DFT results

crystal; symmetry; system; functional; remark; result; experimental value
dicopper sulfide (Cu₂S); -; (001) slab, about 8 Å thick, with Au for the outermost Cu; PBEsol; -; electron affinity χ 3.90 eV; -
Zr₂GeSiS₂; P4̄m2, #115; neutral Ge vacancy (VGe), 24-atom cell, from the pure elements; PET-OMat-S (machine-learned potential); -; defect formation energy 1.90 eV; -
VCrAs₂; Pmc2₁, #26; P-for-As substitution (P_{As}) (next to 2 As, 2 Cr and 4 V), 25% P; rev-vdW-DF2; doubtful: the average over energy may be far from the value at the Fermi level itself, and can even change the other way; DOS near E_F (about ±0.4 eV) 0.810 states/eV per atom; -
(112̄0) ordered Hg₀.₅Zn₀.₅Te surface; R3m, #160; 8.9 Å film; PBEsol; -; "average nearest-neighbor distance ⟨d_NN⟩ 2.645 Å; distance between the top and bottom atomic planes of the slab 7.497 Å; min. internuclear distance 2.589 Å"; -
(100) ZrCuInBi surface; P4/nmm, #129; 8.4 Å film; PBE; -; DOS near E_F (about ±0.2 eV) 0.618 states/eV per atom; -
MnPtSb; F-43m; (110) surface, 8.7 Å film; PBE; -; "DOS near E_F (about ±0.2 eV) 0.363 states/eV per atom; spin polarization P close to the Fermi level 47.37 %; highest spin magnetic moment among all atomic sites 4.399 μB"; -
copper monoxide (CuO); P4₂/mmc, #131; neutral native O interstitial (Oᵢ), 32-atom cell, O-rich; MACE-MPA-0 (machine-learned potential); -; defect formation energy 1.34 eV; -
ordered PdGe₀.₂₅Si₀.₇₅; Pm, #6; -; r²SCAN; doubtful: it includes the strain energy of another functional's geometry; E_f -0.48 eV/atom; -
Zr3O; P6322; -; r²SCAN; -; "unit-cell edge length a 5.652 Å; lattice constant c 5.197 Å; crystal density 6.692 g/cm³; average nearest-neighbor distance ⟨d_NN⟩ 2.274 Å; average nearest-neighbor distance around O (CN = 6) 2.274 Å"; Zr3O (P6322): a = 5.617, c = 5.185 Å (powder, doped, neutron diffraction)
(010) In₃GaAs₂Sb₂ surface; Cm, #8; 4.4 Å film; HSE06; -; ionization energy 5.35 eV; -
HfGeSi₂N₄O₂; P1, #1; -; PBE; doubtful; CBM effective mass 0.52 m₀; -
corundum-type gallium sesquioxide; -; As-for-O substitution (AsO), 8.33% As; LDA; -; "calculated largest eigenvalue gap in the neighborhood of the Fermi level 0.624 eV; calculated energy gap between occupied and unoccupied states 0.000 eV"; undoped Ga2O3 (α, corundum, R-3c): band gap 5.1 eV
ordered In₀.₅Ga₀.₅Se; Cm, #8; -; r²SCAN+rVV10; -; calculated bandgap 1.22 eV; -
GeSi5N8; I-4; Sb substituting for Si (site 2 of 2), 1 in 10; RPBE; doubtful: it includes the strain energy of another functional's geometry; substitutional energy 5.75 eV; -
AlCu; R-3m; -; RPBE; -; calculated bandgap 0.00 eV; AlCu (body-centered orthorhombic): band gap 0 eV (metallic, no gap)
SrAg₂; Imma, #74; -; PET-OMat-S (machine-learned potential); -; average volume per atom 26.4 Å³/atom; volume 25.57 Å³/atom (diffraction)
Sn₃Ge₅S₄Se₄; Pm, #6; 2D sheet, 2 layers; LDA; doubtful; electron affinity χ 4.57 eV; -
BaSrZr2O6; I-42m; (100) surface, 8.7 Å film; SevenNet-0 (machine-learned potential); -; surface energy γ 1.03 J/m2; -
Co₂ZnGe; Fm3̄m, #225; -; LDA; -; E_f -0.16 eV/atom; -
ε-Ag₃Sn; -; Cd-for-Ag substitution (CdAg) (site 2 of 2), 1 in 24; PBE; -; DOS near E_F (about ±0.4 eV) 0.288 states/eV per atom; -
(010) CoWP surface; Pnma, #62; 3.8 Å film; PBE; -; surface energy γ 2.26 J/m2; -
InGaP2; P3m1; Cd substituting for In (site 1 of 2), 25% Cd; r²SCAN+rVV10; -; "calculated largest eigenvalue gap in the neighborhood of the Fermi level 1.101 eV; calculated energy gap between occupied and unoccupied states 0.000 eV"; undoped Ga0.5In0.5P (alloy, F-43m): band gap 1.9 eV (298 K, direct, random alloy (disordered Ga/In))
ordered W₀.₅Mo₀.₅O₂; Cm, #8; 2D sheet, 5 layers; PBE; -; electron affinity χ 5.49 eV; -
(110) half-Heusler HfPtGe surface; -; 4.3 Å film; PBEsol; -; electron affinity χ 3.97 eV; -